Simulation summary

Task: estimate the r²SCAN+rVV10 result for ScSbS3 [#62].
Answer: atomic volume 27.2 Å^3/atom

Task: estimate the r²SCAN+U result for Ba3TiO5 [#130].
Answer: atomic volume 17.9 Å^3/atom

Q: What does r2SCAN meta-GGA give for TiW6Re3 [#166]?
A: The atomic volume is 15.5 Å^3/atom.

Q: What does r²SCAN+rVV10 give for Ga2SiPo [#122]?
A: The atomic volume is 26.7 Å^3/atom.

Task: estimate the r2SCAN meta-GGA result for Ca6FeN5 [#193].
Answer: atomic volume 17.0 Å^3/atom

Task: estimate the r2SCAN meta-GGA result for Lu2Hf2N3 [#12].
Answer: atomic volume 14.3 Å^3/atom

Task: estimate the r²SCANh result for carborundum [#205].
Answer: atomic volume 9.9 Å^3/atom
As measured, SiC (R3m) has a volume of 10.35 Å³/atom (diffraction).

Q: What does r2SCAN meta-GGA give for Ta3Ni2Be7 [R-3m]?
A: The atomic volume is 10.8 Å^3/atom.

Q: What does r2SCAN meta-GGA give for calcium silicon nitride [#33]?
A: The atomic volume is 12.4 Å^3/atom.
Experiment gives CaSiN2 (Pbca) a volume of 12.11 Å³/atom (150 K, diffraction).

Task: estimate the r2SCAN meta-GGA result for ZnSc8Hf3Zr4N16 [#166].
Answer: atomic volume 11.5 Å^3/atom

Q: What does r²SCAN+rVV10 give for Hg2In4O2SeS4Cl2 [#6]?
A: The atomic volume is 23.5 Å^3/atom.

Task: estimate the r2SCAN meta-GGA result for TiOs7B16 [#187] (no spin).
Answer: atomic volume 9.0 Å^3/atom

Task: estimate the HSE06 hybrid DFT result for Ca2Mg2(CN2)N2 [#194].
Answer: atomic volume 13.5 Å^3/atom

Q: What does HSE06 hybrid DFT give for MnGa4As4Se [#160]?
A: The atomic volume is 23.5 Å^3/atom.

Task: estimate the r2SCAN meta-GGA result for Fe4Ni6Pt3 [I-43m].
Answer: atomic volume 12.4 Å^3/atom

Q: What does r²SCAN+U give for TlCuO [I41/acd]?
A: The atomic volume is 18.5 Å^3/atom.

Q: What does r2SCAN meta-GGA give for Y2TcRuBeB3 [#7]?
A: The atomic volume is 13.0 Å^3/atom.

Task: estimate the r²SCAN+rVV10 result for ZnMoSeO6 [#18].
Answer: atomic volume 12.2 Å^3/atom

Task: estimate the r²SCAN+U result for Na2Ni5CoO12 [#10].
Answer: atomic volume 11.3 Å^3/atom

Task: estimate the r2SCAN meta-GGA result for cesium trifluorozincate [#194].
Answer: atomic volume 15.6 Å^3/atom

Task: estimate the r²SCAN+rVV10 result for GeTeSe [#24].
Answer: atomic volume 30.7 Å^3/atom

Q: What does r2SCAN meta-GGA give for HfW3 [#71]?
A: The atomic volume is 16.9 Å^3/atom.

Q: What does r²SCAN+rVV10 give for Ba2Sn [#225]?
A: The atomic volume is 48.8 Å^3/atom.

Q: What does r²SCAN+U+rVV10 give for FeSb2O(O3)F11 [P1]?
A: The atomic volume is 13.7 Å^3/atom.